Computed values

Experiment gives ZnSe0.5Te0.5 (alloy, F-43m) a band gap of 2.3 eV. Calculations on Zn2SeTe (space group P-4m2) with HSE06@PBE yield a theoretical band-gap energy of 1.89 eV. As measured, bulk HfO2 (monoclinic, P21/c) has a band gap of 5.8 eV. Calculations on a (0 0 1) slab of baddeleyite-type hafnia (5.2 Å film) with HSE06@PBE yield a theoretical band-gap energy of 6.15 eV. Calculations on a (100)-cut slab of SnGeSiN$_{4}$ (about 14 Å thick (on the ordered crystal's own axes)) with PBEsol (remark: doubtful: the gap is so narrow that the bands may be crossed or inverted) yield a theoretical band-gap energy of 0.12 eV. With HSE06@PBE, we obtain for monoclinic Ta$_{2}$Nb$_{4}$O$_{15}$ (space group Cm, no. 8) a theoretical band-gap energy of 4.67 eV. With HSE06@PBE, we obtain for an ultrathin sheet of monoclinic ordered SnS$_{1.5}$Se$_{0.5}$ (space group C2/m, no. 12) (2 layers) a theoretical band-gap energy of 1.66 eV. Calculations on a (0 0 1) slab of orthorhombic Fe$_{2}$RhCo (space group Cmcm, no. 63) (8.3 Å film) with LDA (VWN) yield a theoretical band-gap energy of 0.00 eV. With HSE06@PBE, we obtain for a sheet of In6TeS2Se3 a theoretical band-gap energy of 2.15 eV. In the lab, Mo2S3Se (alloy, P63/mmc) shows an optical gap of 1.79 eV (1 layer, photoluminescence). With HSE06@PBE, we obtain for a sheet of Mo2S3Se (space group Pmn21) (1 layer) a theoretical band-gap energy of 2.28 eV. With PBE0@PBE, we obtain for cubic calcium sulphate (space group F$\bar{4}$3m, no. 216) a theoretical band-gap energy of 7.44 eV. Calculations on the (11-20) surface of In3Al2As2Sb3 (space group R3m) (4.4 Å film) with revPBE+D3(BJ) yield a theoretical band-gap energy of 1.51 eV. Calculations on a (1 0 0) slab of monoclinic In$_{2}$GaAl$_{3}$As$_{6}$ (space group C2/m, no. 12) (13.6 Å film) with vdW-DF yield a theoretical band-gap energy of 0.00 eV. In experiments on MgGeN2 (Pna21), the band gap is 4.28 eV (film, optical transmittance). Calculations on a (11$\bar{2}$0) slab of trigonal magnesium germanium nitride (space group P3m1, no. 156) (9.7 Å film) with PBE+D3(BJ) yield a theoretical band-gap energy of 0.66 eV. Measurements on MoSe1.5Te0.5 (alloy, P63/mmc) find an optical gap of 1.42 eV (1 layer, photoluminescence peak). Calculations on an ultrathin sheet of monoclinic ordered MoSe$_{1.5}$Te$_{0.5}$ (space group Cm, no. 8) (2 layers) with HSE06@PBE yield a theoretical band-gap energy of 1.42 eV. With PBE, we obtain for a (10$\bar{1}$0) slab of hexagonal TiReSi (space group P$\bar{6}$2m, no. 189) (13.7 Å film) a theoretical band-gap energy of 0.00 eV. Calculations on Cs2InBiBr4Cl2 (space group I4/mmm) with PBE+D3(BJ) yield a theoretical band-gap energy of 0.92 eV. Calculations on a (1 1 1) slab of cubic Co$_{3}$Fe (space group Pm$\bar{3}$m, no. 221) (4.0 Å film) with PBE yield a theoretical band-gap energy of 0.00 eV. Experimentally, InSe (rhombohedral gamma, R3m) has a band gap of 1.34 eV (few layers, 12 nm, photoluminescence). Calculations on an ultrathin sheet of 3R-indium monoselenide (1 layer) with HSE06@PBE yield a theoretical band-gap energy of 2.32 eV. Calculations on an ultrathin sheet of lead bromide iodide with PBEsol yield a theoretical band-gap energy of 2.33 eV. Calculations on a sheet of Al2SeS with HSE06@PBE yield a theoretical band-gap energy of 2.80 eV. Calculations on an ultrathin sheet of SnCdO$_{2}$ with HSE06 yield a theoretical band-gap energy of 2.38 eV. Calculations on a (111)-cut slab of PdAu$_{3}$ (about 9 Å thick) with vdW-DF-cx yield a theoretical band-gap energy of 0.00 eV. Experiment gives NbO (Pm-3m) a band gap of 0 eV (NaCl type, a metal, no gap). Calculations on cubic niobium monoxide (space group Pm$\bar{3}$m, no. 221) with r2SCAN+rVV10 yield a theoretical band-gap energy of 0.00 eV. Calculations on the (111) surface of L12 Pd3Au (space group Pm-3m) (6.8 Å film) with PBE yield a theoretical band-gap energy of 0.00 eV. Calculations on a (10$\bar{1}$0) slab of trigonal PbSi$_{5}$C$_{6}$ (space group P31m, no. 157) (14.4 Å film) with HSE06@PBE yield a theoretical band-gap energy of 2.39 eV. With r2SCAN+rVV10, we obtain for monoclinic RuNi$_{3}$N (space group C2/m, no. 12) a theoretical band-gap energy of 0.00 eV. With HSE06@PBE, we obtain for the (11-20) surface of Zn4SSe2Te (space group P3m1) (4.0 Å film) a theoretical band-gap energy of 3.80 eV. When bulk Si (cubic, Fd-3m) is measured, the band gap is 1.12 eV (298 K). Calculations on a (1 1 1) slab of silicon (9.5 Å film, hydrogen-capped) with PBE yield a theoretical band-gap energy of 1.14 eV. With PBEsol, we obtain for monoclinic InAlSTe (space group C2, no. 5) a theoretical band-gap energy of 0.00 eV. In experiments on bulk HfS2 (P-3m1), the band gap is 1.7 eV. Calculations on an ultrathin sheet of 1T-hafnium disulphide (space group P$\bar{3}$m1, no. 164) (3 layers) with PBE0@PBE yield a theoretical band-gap energy of 2.79 eV. With PBEsol, we obtain for an ultrathin sheet of ordered CrBr$_{0.5}$Cl$_{2.5}$ a theoretical band-gap energy of 1.63 eV. Calculations on monoclinic InGaScAlO$_{6}$ (space group Cm, no. 8) with PBEsol yield a theoretical band-gap energy of 2.80 eV. Calculations on a sheet of Bi2SSb2SeTe4 (space group Cm) (3-layer-thick film) with LDA (remark: doubtful: the gap is so narrow that the bands may be crossed or inverted) yield a theoretical band-gap energy of 0.08 eV.